Computed values

## orthorhombic Rb<sub>2</sub>As<sub>3</sub> (Fmmm), neutral interstitial Cu, supercell size: 30 atoms
r2SCAN results
largest shift of a host atom: 0.399 Å

## trigonal Ti<sub>2</sub>AgCu<sub>3</sub>(11-20) (P3m1), film 5.4 angstroms in thickness
HSE06 results
calculated band gap: 0.00 eV

## monoclinic Mn<sub>2</sub>Pd<sub>3</sub>Au<sub>6</sub> (C2/m)
PBEsol results
volume: 15.7 Å³ per atom

## eta-Fe<sub>5</sub>Si<sub>3</sub>
r2SCAN results
lattice constant a: 6.706 Å
lattice constant c: 4.659 Å
lab value: a = 6.75 Å (η, hP16)

## hexagonal RuCo<sub>3</sub> (P-6m2)
r2SCAN results
remark: doubtful: it includes the strain energy of another functional's geometry
energy of formation: 0.16 eV per atom

## TaRh2 (P63/mmc), neutral Ta vacancy, 36-atom cell, Rh-rich
optPBE-vdW results
remark: doubtful: it includes the strain energy of another functional's geometry
defect formation energy: -1.91 eV

## 4H(a)-tantalum(IV) selenide
SCAN+rVV10 results
density of states within about 0.4 eV of the Fermi level: 0.630 states/eV per atom

## cubic MgPtPdGe (F-43m)
r2SCAN results
lattice constant a: 6.249 Å

## Hg5SeTe4 (I-4)
Stillinger-Weber (force field) results
shear modulus (Hill average): 15.11 GPa
Young's modulus (Hill average): 40.68 GPa
elastic constant C11: 61.57 GPa
elastic constant C12: 33.85 GPa
elastic constant C13: 36.45 GPa
elastic constant C33: 59.04 GPa

## Sc2Pt2Ga3Al (Cm), neutral Sc-on-Pt antisite (next to 1 Al, 5 Ga and 3 Sc), 32-atom cell, from the pure elements
PET-OMat-S (machine-learned potential) results
defect formation energy: 3.18 eV

## tetragonal Zr<sub>2</sub>PbO<sub>2</sub> (I4/mmm)
PBEsol results
bulk modulus: 133 GPa

## Fe5Ga (C2/m)
PBEsol results
bulk modulus: 194 GPa

## monoclinic Cs<sub>6</sub>P<sub>2</sub>Se<sub>5</sub>S (Cm)
HSE06 results
calculated band gap: 2.95 eV

## scheelite lutetium vanadate
r²SCAN50 results
calculated widest gap near the Fermi level: 8.075 eV
calculated gap between filled and empty levels: 8.075 eV
lab value: LuVO4 (I41/amd): band gap = 3.87 eV (luminescence excitation spectra)

## CaSi2O5 (P-1), V substituting for Si (site 5 of 5), 1 in 8
r2SCAN results
substitution energy: 1.95 eV

## orthorhombic CdHgS<sub>2</sub>(100) (Pna2<sub>1</sub>), film 7.2 angstroms in thickness
HSE06 results
electron affinity: 4.28 eV

## trigonal GeGaSbSe (P3m1), two-dimensional structure, 2 monolayers
optB86b-vdW results
remark: doubtful
electron affinity: 4.85 eV

## Ta4Nb2C3 (P3m1), neutral Nb vacancy (site 2 of 2), 36-atom cell, from the pure elements
HSE06 results
remark: doubtful: it includes the strain energy of another functional's geometry
defect formation energy: 5.64 eV

## PdNi3 (C2/m)
PBEsol results
lattice constant a: 8.360 Å
lattice constant b: 2.577 Å
lattice constant c: 4.375 Å
density: 10.14 g/cm³
mean distance to the nearest neighbour: 2.481 Å
β of the conventional cell: 100.9 °

## orthorhombic MnAu<sub>5</sub>Zn<sub>2</sub> (Pbam), neutral Mn-site vacancy, supercell size: 32 atoms
HSE06 results
density of states within about 0.4 eV of the Fermi level: 0.252 states/eV per atom
spin polarisation near the Fermi level: -4.46 %
net spin moment of the cell: 13.69 μB
largest spin moment on one atom: 4.467 μB

## rhombohedral Hf<sub>2</sub>CoNiSi<sub>2</sub> (R3m), neutral Co-site vacancy, supercell size: 24 atoms
r2SCAN results
density of states within about 0.4 eV of the Fermi level: 0.622 states/eV per atom
spin polarisation near the Fermi level: -27.45 %
net spin moment of the cell: 2.068 μB
largest spin moment on one atom: 0.534 μB

## tetragonal ZrTaRu(110) (I4mm), film 11.3 angstroms in thickness
PBEsol results
surface energy: 2.40 J/m²

## Ti2V2C3 (C2/m)
r²SCAN-L results
remark: doubtful: it includes the strain energy of another functional's geometry
energy of formation: -0.81 eV per atom

## rhombohedral Au<sub>4</sub>In<sub>2</sub>Sb(10-11) (R-3m), film 15.6 angstroms in thickness
r2SCAN results
calculated band gap: 0.00 eV